Calculated properties

formula	symmetry	case	experimental value	functional	remark	result
AsCrNi	P-62m	-	ordered moment = 1.25 μB (powder, for Cr, neutron diffraction)	LAK	-	highest spin moment of any atom 3.394 μB
Al2As2CoFe	R-3m	-	-	MACE-MPA-0 (machine-learned potential)	-	softest optical mode frequency at q = 0 (negative if unstable) 102.2 cm⁻¹
ordered Ge0.5Si0.5O2	P2_1	under +0.75% shear between [001] and [010]	-	DFT-PBEsol	doubtful	hole effective mass mh* harmonically averaged over directions 2.717 m₀
MgO	Fm-3m	-	electronic permittivity = 3.01 (295 K, from oscillator fit to reflectance, infrared reflectance), refractive index = 1.7 (at 2200 nm, 298 K)	DFT (LDA)	-	direction-averaged optical dielectric constant 3.098; directionally averaged long-wavelength refractive index 1.760; ne − no 0.000
Hf4TiN5	I4/mmm	-	-	DFT-r2SCAN	-	density of states within about 0.2 eV of the Fermi energy 0.332 states/eV per atom
AlP	R-3m	-	AlP (F-43m): bulk modulus = 95 GPa	GFN1-xTB (tight binding)	-	bulk modulus B0 56 GPa
Pt2Ru3	I4/mmm	+1.6% (001) biaxial strain	-	DFT-PBE	-	V/N 14.7 Å³/atom
Na3Li2NiO4	Pmn21	-	-	PBE+U	-	V/N 12.3 Å³/atom
InP	-	-2% (001) biaxial strain	unstrained InP (F-43m): volume = 25.27 Å³/atom (diffraction)	GFN1-xTB (tight binding)	-	V/N 26.2 Å³/atom
ordered Mg0.25Zn0.75O	Amm2	uniaxial strain ε = -2% along [100]	-	DFT-PBEsol	-	cell length a 3.198 Å; b-axis lattice constant 7.871 Å; c-axis length 7.860 Å; density 4.774 g/cm^3; mean nearest-neighbour distance 1.940 Å; shortest Zn–neighbor distance in the first coordination shell 1.937 Å
Ag2Li3Mg3	Amm2	-1% (001) biaxial strain	-	DFT-PBEsol	-	density of states within about 0.2 eV of the Fermi energy 0.341 states/eV per atom; elastic strain energy 1.029 meV/atom; half-trace of the in-plane stress tensor (compression negative) -0.752 GPa
O4SiZr	P2_1	cell parameters taken from ZrTiO4	-	revPBE	-	calculated minimum direct energy gap 4.177 eV